Simulation summary

compound; symmetry; system; theory; remark; calculated min. direct gap [eV]; lab value
Li2Te; -; slab cut parallel to the (111) plane, about 11 Å thick, with Cu for the outermost Li; HSE03; -; 1.840; -
moganite (SiO2); C2/c, No. 15; (001) face, 3.4 Å film; PBE0@PBE; -; 7.635; bulk SiO2 (P42/mnm): optical gap = 8.75 eV (single crystal, 290 K, optical absorption threshold)
ordered AlAs0.5Sb0.5; P3m1, No. 156; -; DFT-PBE; -; 0.315; -
anticotunnite Na2S (001) surface; -; 8.3 Å film; HSE06@PBE; -; 2.829; -
HfTiS2Se2; P2/m, No. 10; -; r²SCAN+D3(BJ); doubtful: the gap is so narrow that the bands may be crossed or inverted; 0.246; -
Al2GaP2As (11-20) surface; P3m1, No. 156; 5.9 Å film; HSE06+D3(BJ); -; 1.150; -
AlAs; -; slab cut parallel to the (10-10) plane, about 14 Å thick, with Sb for the outermost As; DFT (LDA); -; 0.771; -
HfSiO4; I41/amd; (110) surface, 4.7 Å film; DFT-PBE; -; 4.036; -
anatase-type ZrO2 (110) surface; -; 7.1 Å film; GLLB-SC; -; 6.386; bulk ZrO2 (monoclinic, P21/c): smallest direct gap = 5.3 eV (electron energy loss spectroscopy)
Al3PAsSb (010) surface; Cm, No. 8; 8.2 Å film; HSE06@PBE; -; 1.944; -
SrS; -; slab cut parallel to the (001) plane, about 9 Å thick, with Ba for the outermost Sr; DFT (LDA); -; 1.771; -
KInS2 (110) surface; I-42d, No. 122; 10.1 Å film; HSE06@PBE; -; 3.222; -
Ga2Al2SiO8 (001) surface; C2/m, No. 12; 14.9 Å film; PBE0; -; 4.189; -
ordered SnS0.5Se1.5; P-3m1, No. 164; isolated sheet, 1 layer; DFT-HSE06; -; 1.480; -
rhombohedral Sb2Te3; -; isolated sheet, 2 layers; HSEsol; -; 0.687; -
M'-YTaO4; P2/c; (010) surface, 16.3 Å film; HSE06@PBE; -; 6.185; bulk YTaO4 (C2/c): optical gap = 5.0 eV (single crystal, absorption edge from Tauc plots of polarized transmittance)